Computed values

Calculations on ZnO in P42/mnm (+3% biaxial strain in the (001) plane) with HSE06@PBE yield a calculated smallest direct gap of 2.417 eV. Measurements on unstrained ZnO (P63mc) find a band gap of 3.2 eV (bulk).

With HSE06@PBE, we obtain for B6N5As in No. 155 (P = 1.5 GPa) a calculated band gap of 2.36 eV.

Calculations on MgSiO3 in R32 with r2SCAN (remark: doubtful: it includes the strain energy of another functional's geometry) yield a heat of formation of -2.90 eV atom⁻¹. As measured, MgSiO3 (phase not stated) has a formation enthalpy of -370.2 kcal/mol (298 K).

Calculations on Mn4Li12SO11 in No. 38 ((010) plane strained biaxially by +1%) with PBEsol (remark: not the ground state) yield a largest S–ligand distance in the first coordination shell of 2.218 Å and an εzz (z normal to the (010) plane) of -0.437 %.

Calculations on pilsenite (Bi4Te3) with r²SCAN+rVV10 yield a lattice parameter a of 4.448 Å, a lattice parameter c of 42.73 Å, a mass density of 8.292 g/cm^3 and an average nearest-neighbor distance of 3.094 Å. Experiment gives it a = 4.451, c = 41.888 Å (pilsenite) and a density of 8.45 g/cm³ (pilsenite).

With PET-OMat-S+D3(BJ) (machine-learned potential), we obtain for HLuO2 in Pa-3 a polycrystalline longitudinal elastic wave velocity vl of 5.354 km s⁻¹, a transverse sound velocity vt of the polycrystalline aggregate of 2.739 km s⁻¹ and a Debye temperature derived from elastic moduli of 425.3 K.

With r2SCAN, we obtain for lonsdaleite-type Sn a volume of 35.3 Å³/atom. In experiments on Sn (I41/amd), the volume is 27.05 Å³/atom (diffraction).

Calculations on ZrSrO2Br2 in No. 99 with vdW-DF-cx (remark: doubtful: it includes the strain energy of another functional's geometry) yield a heat of formation of -3.04 eV atom⁻¹.

Calculations on Pt3TiSSe7 in No. 6 (P = 1 GPa) with LDA yield a DOS near EF (about ±0.4 eV) of 0.256 states/eV per atom.

With r²SCAN+rVV10, we obtain for a two-dimensional structure of WNbS2Se2 (strained -0.75% along both in-plane axes) a DOS near EF (about ±0.2 eV) of 0.610 states/eV per atom.

Calculations on BiCe2O2 in No. 139 ((100) plane strained biaxially by +3%) with PBEsol yield a volume of 20.9 Å³/atom. In the lab, unstrained BiCe2O2 (I4/mmm) shows a volume of 22.35 Å³/atom (diffraction).

With vdW-DF-cx, we obtain for NiCuZn2 in Pmmm a lowest zone-centre optic mode frequency (negative when imaginary) of 151.6 cm^-1.